Calculated properties

When Co3MoTi4 (P4/mmm) is calculated with r2SCAN, the calculated band gap is 0.00 eV.
When LaRb2SSbTe3 (Pm) is calculated with GW (G0W0@r2SCAN), the calculated band gap is 2.19 eV.
When C4H12I4N2 (P-1) (at 8 GPa) is calculated with HSE06 (remark: doubtful: the cell isn't fully relaxed), the calculated band gap is 2.34 eV.
When C2HfN2Ti2Zr (C2/m) is calculated with HSE06, the calculated band gap is 0.00 eV.
When Ni3Ga (I4/mmm) (-0.75% uniaxial strain along [110]) is calculated with HSE06, the calculated band gap is 0.00 eV. Experiment gives unstrained Ni3Ga (Cu3Au type, Pm-3m) a band gap of 0 eV (a metal, no gap).
We ran HSE06 on VAs (I41md) and found that its calculated band gap is 0.00 eV. Experimentally, VAs (Pnma) has a band gap of 0 eV (metallic, no gap).
When Ga7InSSe7 (P3m1) (+1% biaxial strain in the (0001) plane) is calculated with rev-vdW-DF2, the calculated band gap is 0.43 eV.
We ran rSCAN on Al3Ga2P5 (Cm) (-1.5% uniaxial strain along [100]) and found that its calculated band gap is 1.79 eV.
When InO3Sc (R-3) is calculated with HSE06, the calculated band gap is 4.55 eV.
When C4H8N2S2 (C2/c) is calculated with HSE06, the calculated band gap is 4.84 eV.
We ran HSE06 on Al3Cr4Nb (P4/mmm) and found that its calculated band gap is 0.00 eV.
We ran HSE06 on CCr2N3Ti2 (Cmm2) (+1.5% uniaxial strain along [001]) and found that its calculated band gap is 0.00 eV.
When Hf4S7Se3Sn (P3m1) (+2.4% uniaxial strain along [11-20]) is calculated with B1WC, the calculated band gap is 1.26 eV.
When CoCu4Ta (F-43m) is calculated with PBEsol+SOC, the calculated band gap is 0.00 eV.
We ran AM05 on Br4I2Rb2Ti (C2/m) and found that its calculated band gap is 1.15 eV.
We ran mBEEF on InS (Pnnm) (+1.5% shear strain between [010] and [001]) and found that its calculated band gap is 1.84 eV. In the lab, unstrained InS (orthorhombic, Pnnm) shows a band gap of 2.11 eV (single crystal, 10 K, optical absorption).
We ran PBEsol on Cu2InAlS2Se2 (P1) and found that its calculated band gap is 0.53 eV.
We ran HSE06 on Au2CdPbS3Te (Cm) (on the lattice of Ag2CdPbS3Te) and found that its calculated band gap is 0.00 eV.
When C28H14Cl2N4 (P-1) (+1.5% biaxial strain in the (001) plane) is calculated with CAM-B3LYP (remark: doubtful: the k-mesh, or the interpolation on it, may be too coarse), the calculated band gap is 1.66 eV.
When PPt5Sn (P4/mmm) is calculated with r2SCAN, the calculated band gap is 0.00 eV.
When Ag4In4S3Se5 (P1) (-2% biaxial strain in the (001) plane) is calculated with PBEsol, the calculated band gap is 0.17 eV.
We ran HSE06 on moganite (O2Si) (-0.8% biaxial strain in the (010) plane) and found that its calculated band gap is 7.85 eV. Experimentally, unstrained O2Si (phase not stated) has a band gap of 9.0 eV (300 K).
When Ge3W5 (I4/mcm) (-1% biaxial strain in the (001) plane) is calculated with r2SCAN, the calculated band gap is 0.00 eV.
When zinc-blende GaN (-1.6% uniaxial strain along [110]) is calculated with HSE06@PBE, the calculated band gap is 3.00 eV. Experiment gives unstrained GaN (cubic, F-43m) a band gap of 3.3 eV.